Computed values

formula; symmetry; case; functional; remark; result; measured
Ge2O8SiSn; P2/m; -; SevenNet-0 (machine-learned potential); -; "shear modulus (VRH average) 116.9 GPa; VRH-averaged elastic modulus E 298.1 GPa; ω_max(Γ) of the simulation cell 829.8 cm^-1; ΔE_mix vs. P2/m SnSi3O8 and P2/m SnGe3O8 11.99 meV/atom"; -
O6Si2Sn; C2; In on the Sn site, 1 in 4; PBE; -; "total spin moment per cell 1 Bohr magnetons; largest on-site spin moment 0.126 Bohr magnetons"; -
hcp Co; P63/mmc; Pt substituting for Co, 1 in 36; r2SCAN; doubtful: it includes the strain energy of another functional's geometry; substitutional energy -0.25 eV; -
magnesium silicon nitride; P3m1; (11-20) slab, 6.2 Å film; PBE0@PBE; -; theoretical energy band gap 3.86 eV; bulk MgSiN2 (wurtzite-type superstructure, orthorhombic, Pna21): band gap 5.6 eV (powder, X-ray absorption and emission spectroscopy)